Computed values

Na2AlSi (P4/nmm, #129), compare: mixture
functional: RPBE against the same mixture
RPBE formation energy with respect to the mixture of competing phases: 24 meV atom⁻¹

Ca2In3I7 (Immm, #71)
functional: optB86b-vdW
V/N: 41.0 Å³ per atom

GaSbO4 (I41md)
functional: DFT-r2SCAN
V/N: 10.8 Å³ per atom

Cs3AgGe4 (Pmmn, #59), temperature: 300
functional: Boltzmann equation in PET-OMat, on a structure that the potential relaxed and DFT didn't
off-diagonal share of the lattice thermal conductivity at 300 K in an MLIP-based BTE calculation: 26 %
τ_4ph⁻¹/τ_tot⁻¹ for heat-carrying phonons at T = 300 K (machine-learned potential, Boltzmann equation): 22 %
phonon MFP at 50% of cumulative κ_L at 300 K from the Boltzmann transport equation with an MLIP: 3.4 nm

Ba2InSbSe5 (Cmc21, #36)
functional: DD-r2SCANH with spin-orbit coupling
DD-r2SCANH minimum direct gap minus fundamental gap: 0.53 eV

ScNbS4 (P2, #3)
functional: DFT-r2SCAN
V/N: 22.4 Å³ per atom

KAlGe2O6 (P-31m)
functional: HSE06+D3
V/N: 13.2 Å³ per atom

ordered Na0.5Li2.5As (P4/mmm, #123)
functional: DFT-HSE06
calculated minimum vertical gap between the valence and conduction bands: 1.71 eV

CaGaSi (P63/mmc, #194)
functional: DFT-r2SCAN
photon-energy span of the hyperbolic band: 0.14 eV
chroma in the L*a*b* color space: 16
perceptual lightness L*: 66
CIELAB a*: -5
color coordinate b*: -15
minimum plasma energy over polarizations: 3.40 eV

KCuZrSe3 (Cmcm, #63)
functional: DFT-HSE06
calculated electronic band gap: 1.01 eV
experiment: band gap 0.9 eV (powder, diffuse reflectance)

LaWRe (Imma, #74)
functional: DFT-r2SCAN
crystallographic density D_x: 13.75 g/cm³
decomposition energy ΔE_d (compound minus competing phases): 301 meV atom⁻¹
cohesive energy: 6.19 eV/atom
density of states at the Fermi level: 0.69 per eV per atom

Li3VS4 (I-42m, #121)
functional: DFT-r2SCAN
high-frequency dielectric constant: 4.62
lowest Γ-point optical vibrational wavenumber: 90 cm^-1
max. Gamma-point phonon frequency (incl. LO/TO splitting): 515 cm^-1